DFT results

Crystal, Symmetry, System, Theory, Result, experiment
Ca2Pt2Al, Immm, -, DFT-r2SCAN, lattice parameter along the a axis 4.128 angstrom; lattice parameter b 5.706 angstrom; unit-cell edge length c 9.037 angstrom; theoretical density 7.759 g/cc; average nearest-neighbor distance 2.736 angstrom; average bond length from Al to its 4 closest atoms 2.518 angstrom, -
NiAs-type AlP, "P63/mmc, No. 194", -, DFT-r2SCAN, lattice parameter along the a axis 3.593 angstrom; unit-cell edge length c 5.720 angstrom; theoretical density 3.010 g/cc; average nearest-neighbor distance 2.520 angstrom; average bond length from P to its 6 closest atoms 2.520 angstrom, "AlP (cubic, F-43m): density = 2.4 g/cm³ (300 K)"
MnP-type IrSi, "Pnma, No. 62", -, DFT-r2SCAN, lattice parameter along the a axis 5.551 angstrom; lattice parameter b 3.249 angstrom; unit-cell edge length c 6.286 angstrom; theoretical density 12.90 g/cc; average nearest-neighbor distance 2.409 angstrom; average bond length from Ir to its 6 closest atoms 2.472 angstrom, "a = 5.558, b = 3.211, c = 6.273 Å (diffraction, on the paper's own axes), density = 13.1 g/cm³"
Ba2AuAs, "Fm-3m, No. 225", -, DFT-HSE06, lattice parameter along the a axis 7.991 angstrom; theoretical density 7.115 g/cc; average nearest-neighbor distance 3.460 angstrom; average bond length from Au to its 8 closest atoms 3.460 angstrom, -
tetragonal CrB, -, -, DFT-PBEsol, lattice parameter along the a axis 2.893 angstrom; unit-cell edge length c 15.54 angstrom; theoretical density 6.416 g/cc; average nearest-neighbor distance 1.953 angstrom; average bond length from Cr to its 7 closest atoms 2.166 angstrom, "a = 2.94, c = 15.72 Å (MoB type (low-temperature modification)), density = 6.14 g/cm³ (tetragonal)"
NdGa2Sb, "P4/mmm, No. 123", -, DFT-PBEsol, lattice parameter along the a axis 4.448 angstrom; unit-cell edge length c 4.371 angstrom; theoretical density 7.787 g/cc; average nearest-neighbor distance 3.118 angstrom; average bond length from Nd to its 12 closest atoms 3.127 angstrom, -
Co2ZrSi2, "I4/mmm, No. 139", -, DFT-r2SCAN, lattice parameter along the a axis 3.721 angstrom; unit-cell edge length c 9.596 angstrom; theoretical density 6.632 g/cc; average nearest-neighbor distance 2.357 angstrom; average bond length from Si to its 5 closest atoms 2.251 angstrom, -
VSe2H, -, sheet, HSE06+D3, lattice parameter along the a axis 3.207 angstrom; z_max − z_min of the atomic positions 3.332 angstrom, -